crystal	symmetry	case	method	remark	result	expt.
B2 MgY	-	under uniaxial strain of +2.4% in the [110] direction, other dimensions fixed	DFT-r2SCAN	-	resistivity at 300 K 31 μΩ cm	-
trigonal N2 Nb1 Ti1	P-3m1	-	DFT-r2SCAN	-	volume 10 Å³ per atom	-
defect chalcopyrite CdGa2S4	I-4	at 3 GPa	DFT (LDA)	-	mean electron mass 0.21 electron masses	CdGa2S4 (I-4) at ambient pressure: electron mass = 0.19 m_e (single crystal, in the basal plane, 10 K, analysis of measured exciton spectra)
trigonal Ag1 Cu1 Sb2	P-3m1	-	DFT-r2SCAN	-	lowest optical phonon at the zone centre (negative if imaginary) 54.88 cm⁻¹	-
cubic B3 In1 N4	P-43m	ε_biax = -0.75% in the (001) plane	DFT-PBEsol	-	volume 8 Å³ per atom	-
tetragonal Ge1 Si2 Sn1	P-4m2	ε_biax = -1% in the (001) plane	DFT-PBEsol	-	bulk modulus 74 GPa	-
NaCl-type strontium telluride	-	-	DFT-PBE	-	calculated smallest direct gap 2.464 eV	smallest direct gap = 3.6 eV (optical spectroscopy)
hexagonal osmium diboride	-	-	DFT-PBE	-	calculated band gap 0.0 eV	OsB2 (Pmmn): band gap = 0 eV (a metal, no gap)
B2 titanium aluminide	Pm-3m	-	MACE-MPA-0 (machine-learned potential)	-	volume 16 Å³ per atom	-
cadmium telluride (CdTe)	-	uniaxial [111] strain of -3%	DFT-PBE	-	mean electron mass 0.07 electron masses	unstrained CdTe (F-43m): electron mass = 0.093 m_e (conduction band edge)
HfTaN2	P-6m2	-	PET-OMAD-S (machine-learned potential)	without LO-TO splitting	top optical phonon 649 cm⁻¹	-
tetragonal Ge1 Si1 Sn2	P-4m2	under uniaxial strain of +3% in the [001] direction, other dimensions fixed	DFT-r2SCAN	-	mean distance to the nearest neighbour 2.646 Å; shortest distance from Ge to its first shell of neighbours 2.670 Å; longest distance from Ge to its first shell of neighbours 2.670 Å	-